How well do first-principles methods describe chalcanthite (CuSO4·5H2O)?

Volume: calculated: BLYP 9.67 Å³/atom; optB86b-vdW 8.55 Å³/atom; r2SCAN+U+rVV10 8.26 Å³/atom; PBE0 8.85 Å³/atom; r2SCAN+D3 8.31 Å³/atom; HSE06 hybrid DFT 8.86 Å³/atom; DFT (PBEsol) 8.57 Å³/atom; r2SCAN meta-GGA 8.49 Å³/atom; LAK 8.49 Å³/atom; PBE+D3 8.65 Å³/atom; DFT (PBE) 9.23 Å³/atom; DFT-LDA 7.91 Å³/atom; r2SCAN+rVV10 8.26 Å³/atom; AM05 9.03 Å³/atom | expt.: 8.72 Å³/atom (diffraction)
Density: calculated: r2SCAN+rVV10 2.39 g/cm³; r2SCAN+U+rVV10 2.39 g/cm³ | expt.: 2284 kg/m³, or 2.284 g/cm³ (triclinic, 298 K)
Curie-Weiss temperature: calculated: r2SCAN+U+rVV10 -0.62 K | expt.: -0.7 K (magnetic susceptibility); -0.6 K (magnetic susceptibility)
Formation energy: calculated: r2SCAN meta-GGA -1.11 eV/atom; PBE0 -1.12 eV/atom; r2SCANh -1.135 eV/atom; revPBE+D3 -0.987 eV/atom; BEEF-vdW -0.973 eV/atom; r2SCAN+U+rVV10 -1.171 eV/atom; DFT (PBE) -1.04 eV/atom; HSE06 hybrid DFT -1.119 eV/atom; DFT-LDA -1.325 eV/atom; DFT (PBEsol) -1.133 eV/atom; revTPSS -0.907 eV/atom; vdW-DF-cx -1.053 eV/atom; r2SCAN+D3 -1.13 eV/atom; HSE06+D3 -1.142 eV/atom | expt.: -2280 kJ/mol for CuSO4(H2O)5, or -1.125 eV/atom (formation enthalpy, triclinic); -2279.7 kJ/mol for CuSO4(H2O)5, or -1.1251 eV/atom (formation enthalpy); -2279.7 kJ/mol for CuSO4(H2O)5, or -1.1251 eV/atom (formation enthalpy, chalcanthite, 298 K); -2278.2 kJ/mol for CuSO4(H2O)5, or -1.1244 eV/atom (formation enthalpy, triclinic, 298 K)